Calculated properties

| Compound | Symmetry | Functional | Volume [Å³/atom] | experimental value |
|---|---|---|---|---|
| In2BP3O12 | P63/m | r2SCAN0 | 12.5 | volume = 12.42 Å³/atom (293 K, diffraction) |
| IrSe2 | Pnma | B3LYP | 20.6 | volume = 19.35 Å³/atom (diffraction) |
| tetragonal Na₂MnGe₂Se₆ | I4/mcm, no. 140 | r2SCAN meta-GGA | 26.8 | volume = 26.19 Å³/atom (153 K, diffraction) |
| AlB2-type ScB₂ | P6/mmm, no. 191 | MS2 | 10.0 | volume = 10.08 Å³/atom (diffraction) |
| BN | F-43m | PBE+D3 | 5.9 | volume = 5.91 Å³/atom (diffraction) |
| Ba-I | - | RPBE | 68.4 | volume = 62.50 Å³/atom (5 K, diffraction) |
| orthorhombic CrOCl | Pmmn, no. 59 | LAK | 16.2 | - |
| hcp Cd | - | HSEsol | 21.0 | volume = 21.59 Å³/atom (diffraction) |
| Cu3Au-type HfRh₃ | - | OFR2 | 14.8 | volume = 14.96 Å³/atom (diffraction) |
| L12 ZrRh₃ | - | HSE06+D3 | 14.4 | volume = 15.14 Å³/atom (diffraction) |
| orthorhombic BaV₂O₅(SeO₃) | Pnma, no. 62 | MS2 | 14.2 | volume = 14.02 Å³/atom (296 K, diffraction) |
| wittichenite BiCu₃S₃ | - | DFT (PBE) | 19.8 | volume = 19.26 Å³/atom (diffraction) |